At the PBE level, a neutral N vacancy (next to 4 Hf and 2 Zr) in Hf3ZrN4 (I4/mmm) (32-atom cell) shows a DOS within ~0.4 eV of EF of 0.321 states/eV per atom. According to PBE, the (010) surface of orthorhombic MgSiN2 (Pna21) (16.2-Å-thick slab) has a calculated direct gap Eg,dir of 3.312 eV. In the lab, MgSiN2 (Pna21) shows a smallest direct gap of 6.35 eV (film, optical transmittance). At the vdW-DF2 level, the (100) surface of TaMoN (P4/nmm) (7.7-Å-thick slab) shows a work function φ of 3.81 eV. According to r²SCAN, a Si-on-Ge substitution (SiGe) in IrPdGe (P4/nmm) (1 in every 8 substituted) has a DOS within ~0.4 eV of EF of 0.591 states/eV per atom. At the vdW-DF-cx level, the (001) surface of HfTa2C3 (I4/mmm) (6.7-Å-thick slab) (remark: doubtful: the k-mesh, or the interpolation on it, may be too coarse) shows a DOS within ~0.2 eV of EF of 0.245 states/eV per atom. At the PET-OMat-S (machine-learned potential) level, the (110) surface of Fe2CoPd (P4/mmm) (5.7-Å-thick slab) shows a surface energy of 2.00 J/m^2. At the LDA level, NiAl (R-3m) shows a mean atomic volume of 11.4 Å³ per atom. Experiment gives NiAl (Pm-3m) a volume of 11.96 Å³/atom (diffraction). According to PBE, Ge substituting for Si (6-fold site) in NbReSi (P31m) (1 in 9) has a substitution energy E_sub of 1.09 eV.